{"formula": "zinc-blende NbN", "sg": "F-43m", "case": "(110) surface, 13.5 Å film", "xc": "r2SCAN", "remark": "doubtful", "near-Fermi-level density of states (DOS, window half-width ≈ 0.2 eV) [states/eV per atom]": 0.189}
{"formula": "Sn2CdTe3", "sg": "P-3m1, No. 164", "case": "(10-10) surface, 11.6 Å thick", "xc": "PET-OMat-S (machine-learned potential)", "surface energy γ [J m⁻²]": 0.22}
{"formula": "matlockite (PbFCl)", "case": "neutral missing lead atom, 24 atoms/cell", "xc": "HSE06@PBE", "computed largest gap near EF [eV]": 3.534, "computed electronic gap between occupied and empty levels [eV]": 1.146, "observed": "undoped PbFCl (P4/nmm): band gap 5.2 eV (single crystal, reflection spectroscopy)"}
{"formula": "InAl2ScO6", "sg": "R3, No. 146", "xc": "PBEsol", "effective mass of electrons [m0]": 0.41}
{"formula": "HfZr2TiN4", "sg": "R3m", "case": "neutral Zr vacancy (site 2 of 2), 32-atom cell", "xc": "PBE", "near-Fermi-level density of states (DOS, window half-width ≈ 0.4 eV) [states/eV per atom]": 0.302}
{"formula": "brizziite (NaSbO3)", "xc": "PBEsol", "lattice parameter a [Å]": 5.335, "unit-cell parameter c [Å]": 16.02, "observed": "a = 5.33, c = 15.98 Å (E2_2 (ilmenite type))"}
{"formula": "HfZrN2", "sg": "P4/mmm", "xc": "SevenNet-0 (machine-learned potential)", "remark": "without LO-TO splitting", "maximum zone-center phonon frequency (no LO-TO splitting) [1/cm]": 370}
{"formula": "MoNbN2", "sg": "P-6m2, No. 187", "case": "(11-20) surface, 7.2 Å thick", "xc": "PBE", "remark": "doubtful: it includes the strain energy of another functional's geometry", "surface energy γ [J m⁻²]": 2.30}
{"formula": "AlCo2Fe3", "sg": "P4/mmm, No. 123", "case": "(110) surface, 7.9 Å thick", "xc": "PBEsol", "net spin moment [μB/atom]": 1.75}
{"formula": "ZnCdMgO3", "sg": "Cm, No. 8", "case": "neutral antisite magnesium on the zinc sublattice, 24-atom supercell at +1% (11-20) epitaxial strain", "xc": "PBEsol", "mean radial shift ⟨Δr⟩ of the defect's first neighbours (negative if inward) [Å]": -0.016, "displacement d_max of the most displaced host atom [Å]": 0.030}
{"formula": "PdSbSe", "sg": "P213", "xc": "PBEsol", "near-Fermi-level density of states (DOS, window half-width ≈ 0.4 eV) [states/eV per atom]": 0.394}
{"formula": "SnPbSe2", "sg": "R-3m, No. 166", "case": "silver substituting for lead, site fraction 1/7", "xc": "PBEsol", "computed electronic gap between occupied and empty levels [eV]": 0.000}
{"formula": "NiSi2", "sg": "Fm-3m", "case": "Bi substituting for Si, 1 in 16", "xc": "PBE", "substitution energy [eV]": 2.72}
{"formula": "GeSi5N8", "sg": "R-3m, No. 166", "case": "neutral missing silicon atom (4-fold site), 28 atoms/cell", "xc": "PBE", "net spin magnetisation per cell [Bohr magnetons]": 0.088, "max. atomic spin moment ms [Bohr magnetons]": 0.034}
{"formula": "BiMn", "sg": "P63/mmc, No. 194", "case": "(11-20) surface, 8.4 Å thick", "xc": "WC", "computed band-gap energy [eV]": 0.00, "observed": "bulk BiMn (low-temperature phase, NiAs type, P63/mmc): band gap 0 eV (metallic, no gap)"}
{"formula": "TaMoCuAl5", "sg": "P4/mmm", "case": "Ga substituting for Al (next to 6 Al, 2 Cu, 2 Mo and 2 Ta), 1 in 20", "xc": "revTPSS", "remark": "doubtful: it includes the strain energy of another functional's geometry", "substitution energy [eV]": 0.04}